Q: What does HISS give for In2Al2N2PAs (Pmm2, orthorhombic) (+2% (100) biaxial strain)?
A: The average volume per atom is 17.9 Å^3/atom.

Q: What does PBEsol give for Mg2Sb3As (C2)?
A: The average volume per atom is 28.3 Å^3/atom.

Q: What does LDA give for ZrAuAl (P63mc)?
A: The average volume per atom is 18.0 Å^3/atom.

Task: estimate the HSE06 result for NbN (Pm-3m).
Answer: average volume per atom 12.5 Å^3/atom
When NbN (Fm-3m) is measured, the volume is 10.57 Å³/atom (diffraction).

Q: What does rVV10 give for Ga4TeS3 (P3m1, trigonal) (-1.5% (0001) biaxial strain)?
A: The average volume per atom is 24.1 Å^3/atom.

Q: What does PBEsol give for SrBaRb2Sb2 (P-4m2, tetragonal)?
A: The average volume per atom is 45.6 Å^3/atom.

Q: What does LDA give for Pb4SSeTe2 (Pm, monoclinic)?
A: The average volume per atom is 29.8 Å^3/atom.

Q: What does PET-OMAD-S (machine-learned potential) give for Sr3P2 (P-3m1, trigonal)?
A: The average volume per atom is 29.6 Å^3/atom.

Q: What does PET-OMAD-S (machine-learned potential) give for L12 SnPd3?
A: The average volume per atom is 15.7 Å^3/atom.
Measurements on it find a volume of 15.71 Å³/atom (diffraction).

Task: estimate the PBEsol result for CuFe3Co (P2/m, monoclinic).
Answer: average volume per atom 11.0 Å^3/atom

Task: estimate the PBEsol result for AgIn2Sn2 (Fmm2).
Answer: average volume per atom 23.8 Å^3/atom

Task: estimate the r2SCAN+rVV10 result for NiIrWV (Pmmm, orthorhombic).
Answer: average volume per atom 13.2 Å^3/atom

Task: estimate the AM05 result for Al2Pt3Mo (P4/mmm, tetragonal).
Answer: average volume per atom 14.4 Å^3/atom

Task: estimate the HISS result for Nb2Ta2As5P3 (P1, triclinic).
Answer: average volume per atom 16.9 Å^3/atom

Q: What does BEEF-vdW give for NiIr4 (R-3m, rhombohedral) (-3% (0001) biaxial strain)?
A: The average volume per atom is 13.4 Å^3/atom.

Q: What does PET-OMAD-S (machine-learned potential) give for LaCuO3 (R-3c) (-0.5% biaxial strain in the (10-10) plane)?
A: The average volume per atom is 11.4 Å^3/atom.
Experimentally, unstrained LaCuO3 (R-3c) has a volume of 11.54 Å³/atom (diffraction).

Q: What does r2SCAN give for Ga5IrTi (P4/mmm, tetragonal)?
A: The average volume per atom is 16.1 Å^3/atom.

Task: estimate the r2SCAN+D3(BJ)+SOC result for SnSTe (I2_12_12_1, orthorhombic) ([100] axis strained uniaxially by -3%).
Answer: average volume per atom 33.2 Å^3/atom

Q: What does r2SCAN give for Al2Ru3Ta (P4/mmm, tetragonal)?
A: The average volume per atom is 14.2 Å^3/atom.

Task: estimate the r2SCAN+SOC result for ZnPt3CaSr (R3m, rhombohedral) ([1-100] axis strained uniaxially by +0.75%).
Answer: average volume per atom 19.1 Å^3/atom

Q: What does HSE06 give for SrLi2 (P6/mmm)?
A: The average volume per atom is 34.3 Å^3/atom.

Q: What does r2SCAN give for PbBi2ZrO6 (R3)?
A: The average volume per atom is 15.8 Å^3/atom.

Q: What does SevenNet-l3i5+D3(BJ) (machine-learned potential) give for RhSbSe (P2_13, cubic)?
A: The average volume per atom is 19.7 Å^3/atom.

Q: What does r2SCAN give for AgB (R-3m)?
A: The average volume per atom is 12.3 Å^3/atom.